DFT results

Task: estimate the B3PW91 result for a neutral vacant tin site (Vac_Sn) (next to 5 Se and 1 Te) in Sn₂Ge₃Se₄Te [Cm, monoclinic] (periodic cell with 30 atoms).
Answer: calculated largest gap near E_F 0.439 eV and calculated energy gap between occupied and unoccupied states 0.000 eV

When undoped Ta2O5 (phase not stated) is measured, the band gap is 3.9 eV.
Task: estimate the MS1 result for indium replacing tantalum (In_Ta) in B-Ta₂O₅ (1/8 substitution).
Answer: calculated largest gap near E_F 2.000 eV and calculated energy gap between occupied and unoccupied states 0.914 eV

Q: What does DFT (r2SCAN) give for Zn₇S₆Se [Imm2, orthorhombic]?
A: The lattice parameter a is 3.838 Å, the unit cell dimension b is 26.88 Å and the unit cell dimension c is 5.425 Å.

Task: estimate the r2SCAN+rVV10 result for a neutral vacant oxygen site (Vac_O) (3-fold site) in AgCuFe₂O₄ [P-6m2, hexagonal] (periodic cell with 32 atoms).
Answer: net spin magnetic moment per cell 38 μB and largest local spin magnetic moment μ_spin 4.049 μB

Task: estimate the DFT (r2SCAN) result for Cu substituting for Zn in ZnAl [P4/mmm] (1 in 16).
Answer: DOS within ~0.4 eV of E_F 0.294 states/eV per atom

Q: What does hybrid DFT (HSE06) give for chromium replacing tungsten (Cr_W) in Rh₂WO₆ [P4₂/mnm, tetragonal] (1/4 substitution)?
A: The substitution energy is 2.77 eV.

Q: What does DFT (r2SCAN) give for YScNb2O8 [I-4]?
A: The median of the optical transition energies is 8.121 eV and the alloy formation enthalpy from the I41/a parent compounds YNbO₄ and ScNbO₄ is 13.21 meV per atom.

Q: What does r2SCAN+rVV10 give for a neutral copper interstitial (Cuᵢ) in HfSn₂Pt₂S₁₀ [P3m1, trigonal] (periodic cell with 45 atoms) (remark: doubtful)?
A: The net spin magnetic moment per cell is 0.325 μB and the largest local spin magnetic moment μ_spin is 0.026 μB.

Task: estimate the DFT (r2SCAN) result for NbPt2 [Immm].
Answer: DOS within ~0.4 eV of E_F 0.534 states/eV per atom

Q: What does GAM give for a slab model of the (010) surface of MgCd₄Se₅ (t_film ≈ 9 Å, surface ∥ parent {110}_cubic)?
A: The IP is 5.77 eV.

Q: What does r2SCAN+D3(BJ) give for a neutral native sulfur interstitial (Sᵢ) in Hf₂ZrS₄Se₂ [P3m1, trigonal] (36 atoms per supercell, pure elements as reference)?
A: The defect formation enthalpy ΔH_f is 1.19 eV.

Q: What does MACE-MPA-0 (machine-learned potential) give for Co₂Ga₂Ge [P-3m1, trigonal]?
A: The volume is 13.7 A^3/atom.

Q: What does r2SCAN+SOC give for a two-dimensional crystal of Nb₂RhS₆ [C2/m, monoclinic] (2L)?
A: The vacuum work function is 6.12 eV.

Task: estimate the hybrid DFT (HSE06) result for Sn substituting for Y in Y2Si2O7 [P21/m] (1 in 8).
Answer: calculated largest gap near E_F 2.742 eV, calculated energy gap between occupied and unoccupied states 1.330 eV, net spin magnetic moment per cell 1 μB and largest local spin magnetic moment μ_spin 0.223 μB

Task: estimate the hybrid DFT (HSE06) result for SrMgZn₂F₈(010) [Cmmm, orthorhombic] (10.6 Å thick layer).
Answer: surface energy γ 0.39 J/m²

Q: What does PBEsol+DMFT give for a neutral vacant titanium site (Vac_Ti) (10-fold site) in Ti₂RhNiSb₂ [R3m, rhombohedral] (periodic cell with 24 atoms)?
A: The largest lasting magnetic moment of any d shell in the paramagnetic regime is 0.029 μB and the largest instantaneous d-shell moment m_inst is 1.623 μB.

Q: What does DFT (r2SCAN) give for BaVS₃(110) [C222₁, orthorhombic] (5.7 Å thick layer)?
A: The net spin moment is 0.20 μ_B/atom.

Task: estimate the DFT (r2SCAN) result for nickel replacing silicon (Ni_Si) in BaSi₂ [P6/mmm, hexagonal] (1/24 substitution).
Answer: lattice parameter a 4.098 Å, unit cell dimension c 5.154 Å, ⟨d⟩ from the doped site to its 3 NNs 2.235 Å and volume change per atom -0.130 %

Q: What does DFT (r2SCAN) give for BaMg₃La₂(101) [P4/mmm, tetragonal] (11.4 Å thick layer)?
A: The vacuum work function is 2.84 eV.

Task: estimate the MACE-MPA-0 (machine-learned potential) result for Hf₆TiN₇ [I4/mmm, tetragonal].
Answer: ΔH_f -1.81 eV per atom

Q: What does rigid-ion Morse (force field) give for SrCoGe2O6 [C2/c] (remark: without LO-TO splitting)?
A: The highest phonon wavenumber at q = 0 (without LO–TO splitting) is 951 1/cm.

Experimentally, MgMoO4 (C2/m) has a band gap of 4.97 eV (single crystal, optical absorption edge).
Task: estimate the hybrid DFT (HSE06) result for beta-MgMoO₄.
Answer: calculated largest gap near E_F 5.392 eV and calculated energy gap between occupied and unoccupied states 5.392 eV

Task: estimate the SevenNet-0 (machine-learned potential) result for Zn₂InSb₂ [P-3m1, trigonal] (remark: without LO-TO splitting).
Answer: highest phonon wavenumber at q = 0 (without LO–TO splitting) 154 1/cm

Task: estimate the BEEF-vdW result for tin replacing palladium (Sn_Pd) in padmaite (PdBiSe) (1/8 substitution).
Answer: DOS within ~0.4 eV of E_F 0.353 states/eV per atom